Computed values

With GGA-PBEsol, we obtain for Ni2Cu (P-3m1) (-1.5% biaxial strain in the (0001) plane) a lattice constant a of 2.428 Å, a lattice constant c of 6.131 Å, a density of 9.597 g/cm³, a mean distance to the nearest neighbour of 2.428 Å, a shortest distance from Ni to its first shell of neighbours of 2.428 Å and a longest distance from Ni to its first shell of neighbours of 2.497 Å.

With HSE06+D3(BJ), we obtain for Sn2VReS8 (No. 44) (remark: doubtful) a theoretical band gap of 0.37 eV.

With HSE, we obtain for trigonal ordered Mg$_{0.5}$Cd$_{0.5}$S (P3m1) (on the lattice of MgZnS2) a theoretical smallest direct gap of 3.383 eV and a hole mass (harmonic mean over directions) of 0.571 m_e.

Calculations on cubic Rb$_3$CoH$_6$ (Fm$\bar{3}$m) (at 3 GPa) with MACE-MPA-0 (machine-learned potential) yield a volume of 13.8 Å³/atom.

Calculations on orthorhombic Mn$_7$Ni (Pmmm) (+4.5% biaxial strain in the (001) plane) with MEAM (force field) yield a volume of 12.5 Å³/atom.

Calculations on 3R-MoSe$_2$ (+1% uniaxial strain along [0001]) with HSE06+D3 yield a mean electron effective mass of 0.54 m_e. In experiments on MoSe2 (1H monolayer, P63/mmc), the electron mass is 0.8 m_e (monolayer, temperature dependence of Shubnikov-de Haas oscillation amplitude).

Calculations on tetragonal PbMgSeTe (P4mm) with PET-OMat-S (machine-learned potential) (remark: without LO-TO splitting) yield a highest zone-center phonon frequency of 234 cm-1.

Calculations on monoclinic C$_2$Br$_3$N (P2$_1$/c) (at 1.5 GPa) with HSE06+D3(BJ) yield a mean electron effective mass of 2.05 m_e.

With OFR2, we obtain for monoclinic Sb$_2$O$_3$ (C2/m) an onset of strong absorption (10 per μm) of 2.459 eV, a reflectance at 589 nm of 27.90 %, a refractive index at 589 nm of 3.227, an extinction coefficient at 589 nm of 0.192, a refractive index at 193 nm of 1.995 and an extinction coefficient at 193 nm of 1.852. Experiment gives Sb2O3 (phase not stated) a refractive index of 2.087.

With PET-OMat-S (machine-learned potential), we obtain for orthorhombic Li$_4$NiN$_2$ (Immm) (remark: not the ground state) a bulk modulus of 48 GPa.

Calculations on TlSeS (P21/c) with GGA-PBEsol yield a formation energy of -0.04 eV/atom.

With HSE, we obtain for tetragonal Ag$_3$CuS$_2$ (I4$_1$/a) (-1.6% biaxial strain in the (001) plane) an onset of strong absorption (10 per μm) of 2.620 eV, a reflectance at 589 nm of 28.71 %, a refractive index at 589 nm of 3.300, a refractive index at 193 nm of 1.987 and an extinction coefficient at 193 nm of 1.677.

With r²SCAN, we obtain for rhombohedral Co$_4$P$_4$Se$_3$S (R3) a volume of 14.2 Å³/atom.

Calculations on C15 ZrFe$_2$ (-1.5% biaxial strain in the (001) plane, other dimensions held) with GGA-PBEsol yield a net magnetic moment of 0.92 μB/atom. In the lab, unstrained ZrFe2 (cubic Laves, Fd-3m) shows a saturation moment per atom of 1.04 μB (polycrystal, 4.2 K, saturation magnetization).

Calculations on rhombohedral Co$_3$Ge$_2$Te$_2$ (R$\bar{3}$m) with GGA-PBEsol yield a net magnetic moment of 0.08 μB/atom.

With DFT-LDA, we obtain for rhombohedral NbS$_2$ (R$\bar{3}$m) (+1.2% biaxial strain in the (0001) plane) a volume of 18.7 Å³/atom.